Calculated properties

crystal  space group  case  functional  remark  result  measured
SnCdO2  P4mm  -  PBE+D3(BJ)  -  effective mass of electrons 0.36 m₀  -
In2AlP2Sb  Imm2  ε_biax = +1.5% in the (100) plane  PBE  -  energy difference ΔE with respect to the unstrained lattice 4.120 meV per atom; direction-averaged in-plane stress σ_ip (positive for tension) 1.584 GPa  -
AuInO3  C2/c  -  PBE  -  crystallographic density D_x 8.370 g/cm3; mean nearest-neighbor separation 2.049 Å; cell parameter a 4.104 Å; b lattice parameter 10.92 Å; length of lattice vector c 6.679 Å; conventional-cell β 107.5 degrees  -
ordered Sn0.5Si0.5C  P-4m2  -  revPBE  -  calculated band-gap energy 1.27 eV  -
beta-MgPd3  Pm-3m  -  EAM (force field)  -  average volume per atom 16.0 Å3/atom  -
molybdic anhydride  Cmcm  -  rev-vdW-DF2  -  ΔE (vs. P21/m phase) 17.29 meV per atom  -
ordered Hf0.25Ti0.75O2  Pmmm  -  TPSS  -  effective mass of electrons 0.96 m₀  -
Mg4PbP2Bi2  P4/mmm  -  PBE  -  calculated band-gap energy 0.00 eV  -
Mg2CdWO6  Imm2  -  PBEsol  doubtful  directionally averaged hole effective mass (harmonic mean) 1.179 m₀  -
ZrN  P-6m2  -  AM05  -  DOS at E_F 0.902 states/eV per atom; Fermi velocity averaged over the Fermi surface 2.871 10⁵ m/s  -
Nb2Se5  Pmm2  -  revTPSS  -  near-Fermi-level density of states (DOS, window half-width ≈ 0.4 eV) 0.461 states/eV per atom  -
magnesium germanium nitride  R-3m  -  r²SCAN  -  calculated band-gap energy 3.01 eV  MgGeN2 (Pna21): band gap 4.28 eV (film, optical transmittance)
BaSrHf2O6  P4/mmm  at 5 GPa  PBE0  -  calculated band-gap energy 6.03 eV  -
CoNi4Si10  I4/mmm  ε_biax = +2% in the (001) plane  PBE  -  strain component in the direction normal to (001) -2.714 %  -
Sn4S3Se  -  sheet  PBEsol  -  cell parameter a 4.054 Å; b lattice parameter 4.243 Å; mean nearest-neighbor separation 2.623 Å; z_max − z_min of the atomic positions 8.324 Å; minimum distance from Sn to its nearest neighbors 2.579 Å; largest Sn–ligand distance in the first coordination shell 3.041 Å  -
ordered Ta0.5Nb0.5Bi  Imm2  -  PBEsol  without LO-TO splitting  highest Γ-point phonon frequency 214 cm^-1  -
Cd3MnAs2I2  P3m1  +1% uniaxial deformation along [1-100]  PBE  doubtful  near-Fermi-level density of states (DOS, window half-width ≈ 0.2 eV) 0.072 states/eV per atom; DOS spin polarization near E_F -36.23 %  -
MoReSe4  P-6m2  -  rev-vdW-DF2  doubtful  maximum local spin moment 0.281 Bohr magnetons  -
Sn2PbSi5  Cmm2  -  GFN1-xTB (tight binding)  -  G_VRH 21.20 GPa; Hill Young's modulus E_H 57.71 GPa; ν (Hill average) 0.361; v_L (polycrystal) 4.537 km s⁻¹; shear sound speed (polycrystalline) 2.116 km s⁻¹; Debye characteristic temperature from elastic data 240.5 K  -
MnFePt6  P4/mmm  ε_biax = -1.6% in the (100) plane  PBEsol  -  near-Fermi-level density of states (DOS, window half-width ≈ 0.2 eV) 0.843 states/eV per atom; DOS spin polarization near E_F -0.49 %; maximum local spin moment 3.706 Bohr magnetons; energy difference ΔE with respect to the unstrained lattice 8.690 meV per atom; direction-averaged in-plane stress σ_ip (positive for tension) -6.039 GPa  -
Ni2GeSi2  I4/mmm  -  PBEsol  -  near-Fermi-level density of states (DOS, window half-width ≈ 0.2 eV) 0.468 states/eV per atom  -
In4TeSe2S  P3m1  -  PBE+D3(BJ)  -  effective mass of electrons 0.07 m₀  -
Ti4Hf2CN  P-3m1  -  r²SCAN  -  average volume per atom 15.0 Å3/atom  -
D022 MoAl3  -  +0.8% uniaxial deformation along [110]  PBE  -  average volume per atom 15.3 Å3/atom  unstrained MoAl3 (Cm): volume 15.11 Å³/atom (diffraction)